Simulation summary

Crystal, Symmetry, System, measured, Method, Calculated electronic band gap [eV]
CrB-type calcium monosilicide, -, -2% uniaxial strain along [100], -, HSE06, 0.00
NaIrSe2, R3m, -, -, r²SCAN, 0.94
GeHgSeTe, P-6m2, -, -, r²SCAN+rVV10, 0.00
ordered Sc2In0.5Ga0.5N, P-6m2, -, -, PBEsol, 0.00
Ca2Ir3As, R-3m, -, -, TM, 0.00
AgGeNS, C2/c, -, -, WC, 0.47
gallium(III) arsenate, I-4, -, -, DD-r²SCANH, 8.03
PdInSn, P63mc, -, -, HISS, 0.00
Li3Nb3Fe2OsSn3, Imm2, -, -, N12-SX, 1.11
alpha-Ga2O3, R-3c, -, "band gap 5.1 eV (α, corundum)", RS-DDH, 5.36
Ga2Al5As5Sb2, R3m, -, -, HSE06, 0.88
rock-salt burnt lime, -, -, optical gap 6.9 eV (at an unstated temperature), HSE06, 5.26